First-principles data

Q: What does PBE give for RuCo₇ [#38] (+2% uniaxial deformation along [010])?
A: The maximum first-shell bond length around ruthenium is 2.571 Å and the average transverse strain is -0.415 %.

Q: What does LDA give for Al4TeSeS2 [P3m1] (on the lattice of Ga4TeSeS2)?
A: The theoretical Eg is 0.51 eV.

Task: estimate the AM05 result for Pt7Ge2Si2 [P3m1].
Answer: D(E) averaged from about 0.4 eV below to about 0.4 eV above EF 0.257 states/eV per atom

Task: estimate the GFN1-xTB (tight binding) result for B₄N₃As [#25] (-0.5% biaxial strain parallel to (100)).
Answer: strain energy 0.865 meV per atom and mean in-plane stress (negative in compression) -3.659 GPa

Q: What does PBE0 give for Al3GaO6 [R3]?
A: The theoretical Eg is 7.13 eV.
In experiments on Al3GaO6 (alloy, R-3c), the band gap is 7.88 eV (film, XPS energy-loss onset).

Task: estimate the PET-OMat-S (machine-learned potential) result for body-centered cubic Mo.
Answer: bulk modulus B 246 GPa
In the lab, Mo (Im-3m) shows a bulk modulus of 272.5 GPa (bcc).

Task: estimate the r2SCAN result for NbCrMo [#156].
Answer: mean atomic volume 15.0 Å3/atom

Task: estimate the PBE result for TbFe₆Ge₄ [#187].
Answer: mean atomic volume 14.3 Å3/atom

Task: estimate the PBE result for ScAlP₂ [#156] (remark: without LO-TO splitting).
Answer: maximum zone-center phonon frequency (no LO-TO splitting) 380 cm-1

Q: What does PBE give for Ga4PAs3 [P3m1] (at 6 GPa)?
A: The lattice parameter along the a axis is 3.904 Å, the lattice parameter c is 12.88 Å, the theoretical density is 5.221 g/cc, the average nearest-neighbour interatomic distance is 2.385 Å, the smallest first-neighbour distance of gallium is 2.340 Å and the maximum first-shell bond length around gallium is 2.432 Å.

Task: estimate the PBE result for 10H-SiC [#156] (-1% uniaxial deformation along [1-100]).
Answer: theoretical smallest valence-to-conduction band gap at the same k-point 3.088 eV
Experimentally, unstrained SiC (cubic, F-43m) has a smallest direct gap of 6.0 eV (300 K).

Q: What does HSE06 give for Ba₂Mn₃As₂O₂ [#119] (-2% uniaxial deformation along [110])?
A: The net spin moment is 0.54 μ_B/atom.

Q: What does r2SCAN give for an ultrathin sheet of Si₃H?
A: The electron affinity χ is 3.71 eV.

Q: What does MACE-MPA-0 (machine-learned potential) give for hcp Co [P63/mmc] (-2% biaxial strain in the (0001) plane)?
A: The mean atomic volume is 10.6 Å3/atom.
When unstrained Co (P63/mmc) is measured, the volume is 11.07 Å³/atom (diffraction).

Task: estimate the PET-OMAD-S (machine-learned potential) result for ZrPt₃Si₃Ge [#6] (-1% biaxial strain parallel to (001)).
Answer: strain energy 2.427 meV per atom and mean in-plane stress (negative in compression) -2.486 GPa

Task: estimate the PBEsol result for InNi₃ [#47].
Answer: D(E) averaged from about 0.2 eV below to about 0.2 eV above EF 1.061 states/eV per atom, average Fermi velocity 2.296 10⁵ m/s, spin polarization P close to the Fermi level -34.63 % and max. atomic spin moment ms 0.310 μB

Q: What does PBEsol+D3(BJ) give for AgCd2CCl [P4/mmm] (+0.75% shear strain between [100] and [001])?
A: The strain energy is 0.065 meV per atom and the tangential stress is 0.164 GPa.

Task: estimate the PBE result for rhombohedral perovskite KNbO₃ (+0.8% biaxial strain parallel to (0001)).
Answer: electron band mass 1.14 m₀

Task: estimate the LDA result for LuTaO₄ [#31].
Answer: theoretical Eg 4.36 eV

Task: estimate the PBEsol result for AgTaO3 [R-3c] (-1.5% uniaxial strain along [0001]).
Answer: lattice parameter along the a axis 5.508 Å, lattice parameter c 13.61 Å, theoretical density 9.382 g/cc, average nearest-neighbour interatomic distance 2.067 Å, smallest first-neighbour distance of tantalum 1.990 Å and maximum first-shell bond length around tantalum 1.990 Å
When unstrained AgTaO3 (perovskite type) is measured, the density is 9.244 g/cm³ (X-ray cell volume).

Q: What does PBEsol give for Hf₃CN₂ [#12] (-2% biaxial strain parallel to (001))?
A: The theoretical Eg is 0.00 eV.

Task: estimate the PBE0@PBE result for natrite (Na₂CO₃) (-2.4% biaxial strain parallel to (001)).
Answer: theoretical smallest valence-to-conduction band gap at the same k-point 6.538 eV

Task: estimate the revPBE+D3(BJ) result for In₂Ga₂Sb₃As [#25] (remark: doubtful).
Answer: D(E) averaged from about 0.2 eV below to about 0.2 eV above EF 0.013 states/eV per atom

Q: What does PBEsol give for an ultrathin sheet of PbHgSe₂?
A: The hole conductivity effective mass (directional harmonic mean) is 0.089 m₀.